{"formula": "Fe3Co", "sg": "P4/mmm", "case": "(211) surface", "xc": "DFT-r2SCAN", "surface energy [J m-2]": 2.8}
{"formula": "AgSbTe", "sg": "Pnma", "xc": "DFT-HSE06", "calculated direct gap E_g^dir [eV]": 0.14}
{"formula": "chalcopyrite AgGaSe2", "sg": "I-42d", "xc": "r²SCAN+rVV10", "bulk modulus K [GPa]": 60, "lab value": "bulk modulus = 65 GPa (chalcopyrite)"}
{"formula": "Pd6Au5Ge", "sg": "Immm", "xc": "DFT-r2SCAN", "elastic shear modulus [GPa]": 40, "Young's modulus E [GPa]": 110}
{"formula": "V3Cr2Ga", "sg": "P-3m1", "xc": "DFT-PBEsol", "calculated bandgap [eV]": 0.0}
{"formula": "skutterudite CoAs3", "sg": "Im-3", "case": "(110)-oriented surface, spin polarization neglected", "xc": "r²SCAN+rVV10", "surface energy [J m-2]": 1.5}
{"formula": "LiMoS2", "sg": "P-1", "xc": "r²SCAN+rVV10", "volume per atom [Å^3/atom]": 15, "lab value": "volume = 15.02 Å³/atom (diffraction)"}
{"formula": "Tm5RuIn4", "sg": "P4/mmm", "xc": "DFT-r2SCAN", "remark": "4f moments left out", "maximum local moment m_max [μ_B]": 0.17, "spontaneous magnetization [T]": 0.01, "abs((N_↑ − N_↓)/(N_↑ + N_↓)) at E_F [%]": 3}